{"formula": "lithium rhodium oxide (Li₃RhO₄)", "sg": "Cmmm", "xc": "DFT-PBEsol", "remark": "not the ground state", "volume per atom [A^3/atom]": 9}
{"formula": "SnSi₄Ge₂C", "sg": "Cm", "xc": "PET-OMat-S (machine-learned potential)", "volume per atom [A^3/atom]": 20}
{"formula": "intermetallic MgScPdNi", "sg": "F4̄3m", "xc": "DFT-PBEsol", "volume per atom [A^3/atom]": 16}
{"formula": "palladium tetrafluoride", "sg": "I4₁md", "xc": "PET-MAD-S 1.6 (machine-learned potential)", "volume per atom [A^3/atom]": 13, "lab value": "PdF4 (Fdd2): volume 12.57 Å³/atom (diffraction)"}
{"formula": "Ga2SSe2", "sg": "Imm2", "case": "+1% biaxial strain in the (001) plane", "xc": "DFT (LDA)", "volume per atom [A^3/atom]": 23}
{"formula": "ZnScZr2", "sg": "P4mm", "xc": "DFT (LDA)", "volume per atom [A^3/atom]": 20}
{"formula": "LiAs3O8", "sg": "C2/m", "xc": "DFT-r2SCAN", "remark": "doubtful: two programs disagree under PBEsol", "volume per atom [A^3/atom]": 12}
{"formula": "Ba₃Br₂Cl₄", "sg": "Amm2", "xc": "r2SCAN+D3(BJ)-ATM", "volume per atom [A^3/atom]": 31}
{"formula": "KNaTeBr4Cl2", "sg": "C2", "xc": "DFT-r2SCAN", "volume per atom [A^3/atom]": 35}
{"formula": "CsCl-type ruthenium monosilicide", "sg": "Pm3̄m", "case": "[111] axis strained uniaxially by -2.4%", "xc": "PET-OMAD-S (machine-learned potential)", "volume per atom [A^3/atom]": 12}
{"formula": "intermetallic YAgAuIn", "sg": "I4̄m2", "xc": "DFT-PBEsol", "volume per atom [A^3/atom]": 20}
{"formula": "lithium zinc germanide (LiZnGe)", "sg": "F4̄3m", "xc": "r2SCAN+SOC", "volume per atom [A^3/atom]": 16, "lab value": "LiZnGe (P-6m2): volume 16.49 Å³/atom (diffraction)"}
{"formula": "yttrium scandium oxide (YSc₃O₆)", "sg": "R3̄", "xc": "DFT-PBEsol", "volume per atom [A^3/atom]": 13}
{"formula": "LaH2Br", "sg": "R-3m", "case": "at 4.5 GPa", "xc": "DFT (LDA)", "volume per atom [A^3/atom]": 16}
{"formula": "xenotime-type lutetium phosphate", "case": "[001] axis strained uniaxially by -3%", "xc": "DFT-PBEsol", "volume per atom [A^3/atom]": 11, "lab value": "unstrained LuPO4 (I41/amd): volume 11.45 Å³/atom (diffraction)"}
{"formula": "barium scandium ruthenium oxide (Ba₂ScRuO₆)", "sg": "Fm3̄m", "xc": "rMS-RPBEl", "remark": "not the ground state", "volume per atom [A^3/atom]": 14}
{"formula": "intermetallic Zn₂Al₃", "sg": "R3̄m", "xc": "SevenNet-0 (machine-learned potential)", "volume per atom [A^3/atom]": 16}
{"formula": "InB₄N₅", "sg": "Imm2", "case": "at a pressure of 1.5 GPa", "xc": "GFN1-xTB (tight binding)", "remark": "doubtful: it relaxed to a cell whose proportions differ from the given one's by over 8%", "volume per atom [A^3/atom]": 8}
{"formula": "Ru2Ni3", "sg": "C2/m", "xc": "MACE-MPA-0 (machine-learned potential)", "volume per atom [A^3/atom]": 12}
{"formula": "ordered Sn₀.₃₇₅Si₀.₁₂₅Ge₀.₅", "sg": "Cm", "case": "at a pressure of 2 GPa", "xc": "PET-OMAD-S (machine-learned potential)", "volume per atom [A^3/atom]": 26}
{"formula": "titanium niobium vanadium nitride (TiNbVN₃)", "sg": "Cm", "xc": "DFT-PBEsol", "volume per atom [A^3/atom]": 10}
{"formula": "copper metavanadate", "sg": "P1̄", "case": "[001] axis strained uniaxially by -0.5%", "xc": "DFT-PBEsol", "volume per atom [A^3/atom]": 13}
{"formula": "GaAl₃P₃As", "sg": "Pm", "xc": "DFT-PBEsol", "volume per atom [A^3/atom]": 21}
{"formula": "Ta2NbMn3Co3Ga3", "sg": "Imm2", "xc": "DFT-PBEsol", "volume per atom [A^3/atom]": 13}